Simulation summary

At the GFN1-xTB (tight binding) level, ordered Si0.5Ge0.5 (space group Cm, No. 8) (-1.6% biaxial strain parallel to (001)) shows an E_strained − E_unstrained of 6.105 meV atom⁻¹ and a direction-averaged in-plane stress σip (positive for tension) of -2.700 GPa.

According to PET-MAD-S 1.6 (machine-learned potential), ordered Cd0.5Zn0.5Se (space group P6_3mc, No. 186) (in the unit cell of HgZnSe2) (remark: without LO-TO splitting) has a highest optical phonon frequency at Γ of 229 cm^-1.

At the GGA-PBEsol level, CdHg3Se2Te2 (space group Pm) (-1.2% biaxial strain in the (001) plane) shows a unit cell dimension a of 7.646 Å, a b-axis length of 4.423 Å, a cell parameter along the c axis of 7.803 Å, a density ρ of 7.504 g cm⁻³, a mean nearest-neighbor separation of 2.685 Å and a min. Te–1NN distance of 2.767 Å.

According to HSE06, Bi2S3 (bismuth sulphide) (space group Pnma, No. 62) (ε = +2% along [010], all other strain components zero) has a calculated VBM–CBM gap of 1.81 eV. In experiments on unstrained Bi2S3 (orthorhombic, Pnma), the band gap is 1.3 eV.

At the PW91 level, wurtzite CdTe (space group P63mc) shows a calculated VBM–CBM gap of 0.74 eV. In experiments on CdTe (P63mc), the band gap is 1.47 eV (film, UV-Vis absorption).

According to RPBE, intermetallic CuCo3 (space group Cmmm, No. 65) has a ΔHf of 0.13 eV atom⁻¹.

At the r²SCAN level, a sheet of Pb3GeSe4 (remark: doubtful) shows a valence band maximum below the vacuum level of 3.97 eV.

At the MACE-MPA-0 (machine-learned potential) level, indium scandium aluminum nitride (InSc3AlN5) (space group R3m, No. 160) shows a stiffness matrix element C44 of 106.5 GPa, a polycrystalline Poisson's ratio ν (Hill average) of 0.252, a longitudinal wave speed cL in a polycrystal of 8.354 km/s, a polycrystalline transverse sound velocity of 4.809 km/s and a Debye temperature ΘD from the average sound velocity of 710.6 K.

At the GGA-PBE level, MgSn2O3 (space group P3m1) (on the lattice of MgZn2O3) shows a mean nearest-neighbor separation of 1.978 Å and an average nearest-neighbor distance at the 4-coordinate Sn site of 2.133 Å.

According to MACE-MPA-0 (machine-learned potential), CsCl-type ruthenium monoaluminide has a longitudinal wave speed cL in a polycrystal of 6.707 km/s, a polycrystalline transverse sound velocity of 3.932 km/s and a Debye temperature ΘD from the average sound velocity of 543.3 K.

According to revTPSS, tungsten hafnium oxide (WHf3O8) (space group P2/m, No. 10) (in the unit cell of WRu3O8) has a density of states within about 0.4 eV of the Fermi energy of 0.389 states/eV per atom.

At the HSE06 level, a two-dimensional structure of platinum zirconium titanium sulfide (PtZrTiS6) (strained +1.5% along both in-plane axes) shows a valence band maximum below the vacuum level of 6.89 eV.

According to rigid-ion Morse (force field), GeO2 (germanium(IV) oxide) (space group Pccn, No. 56) has an average volume per atom of 16.9 Å³/atom. In the lab, GeO2 (P42/mnm) shows a volume of 9.23 Å³/atom (diffraction).

At the PBE+U level, intermetallic Eu4ZrZn15 (space group R-3m, No. 166) shows an average volume per atom of 21.2 Å³/atom.

At the HSE06@PBE level, KLaSiS4 (space group P21/m) (-1.2% biaxial strain in the (001) plane) shows a calculated direct gap Eg,dir of 3.728 eV.

At the GGA-PBE level, beryllium magnesium oxide (Be3MgO4) (space group I-42m, No. 121) shows a ΔHf of -2.61 eV atom⁻¹.

According to SevenNet-0 (machine-learned potential), hafnium nickel germanide (HfNiGe2) (space group Pmn2_1, No. 31) (uniaxial strain ε = +1.2% along [001]) has an average volume per atom of 16.4 Å³/atom.

According to PBE+U, MgTiO3 (magnesium titanium trioxide) (space group P4mm, No. 99) (pressure: 15 GPa) has an average volume per atom of 11.1 Å³/atom. Experimentally, MgTiO3 (R-3) at ambient pressure has a volume of 10.25 Å³/atom (diffraction).

According to AIREBO (force field), C (space group Fd-3m) (remark: doubtful: it includes the strain energy of another functional's geometry) has a total-energy difference E − E_R-3m of -3.81 meV atom⁻¹.

According to PET-OMAD-S+D3(BJ) (machine-learned potential), α-disodium disulfide (space group P-62m, No. 189) (biaxially strained by +2.4% in the (0001) plane, cell otherwise fixed) has an E_strained − E_unstrained of 5.639 meV atom⁻¹ and a direction-averaged in-plane stress σip (positive for tension) of 1.687 GPa.

At the PET-OMAD-S (machine-learned potential) level, tantalum molybdenum nitride (TaMoN2) (space group P-6m2, No. 187) shows a bulk modulus K of 331 GPa.

According to r2SCAN+rVV10, GaB5N5P (space group P3m1) has a density of states within about 0.4 eV of the Fermi energy of 0.246 states/eV per atom.

According to GGA-PBE, WZ gallium monoarsenide has an average volume per atom of 24.0 Å³/atom. Experimentally, GaAs (F-43m) has a volume of 22.59 Å³/atom (diffraction).

According to PET-OMat-S (machine-learned potential), rutile-type zirconium(IV) oxide has an average volume per atom of 13.1 Å³/atom. In experiments on ZrO2 (P21/c), the volume is 11.73 Å³/atom (298 K, diffraction).

At the GFN1-xTB (tight binding) level, InB7P8 (space group Pmm2, No. 25) (pressure: 1.5 GPa) (remark: doubtful: it relaxed to a cell whose proportions differ from the given one's by over 8%) shows an average volume per atom of 16.0 Å³/atom.

According to r2SCAN+D3(BJ), ZnMgNBr (space group R3m, No. 160) has a unit cell dimension a of 3.342 Å, a cell parameter along the c axis of 18.28 Å, a density ρ of 5.171 g cm⁻³, a mean nearest-neighbor separation of 2.277 Å, a min. Zn–1NN distance of 2.093 Å and a maximum distance from Zn to its first-shell neighbors of 2.093 Å.

According to LDA, Zr2CoCu (space group Pm) has a density of states within about 0.2 eV of the Fermi energy of 0.901 states/eV per atom and a mean carrier speed at the Fermi energy of 2.320 10⁵ m/s.

At the LDA+U level, Sr2Co2O5 (space group P4/mmm) (no spin) shows a calculated VBM–CBM gap of 0.00 eV.

According to HSE06@PBE, ordered Mg0.75Zn0.25Se (space group Cmmm, No. 65) has a calculated direct gap Eg,dir of 1.513 eV.

At the PBE+D3(BJ) level, Al2B2As3P (space group P-6m2, No. 187) (remark: without LO-TO splitting) shows a highest optical phonon frequency at Γ of 819 cm^-1.

At the LDA level, Zr2CN (space group P4/mmm) shows an average volume per atom of 12.1 Å³/atom.

At the GGA-PBEsol level, AlLi (space group P-6m2) shows a lowest zone-centre optic mode frequency (negative when imaginary) of 210.7 cm^-1.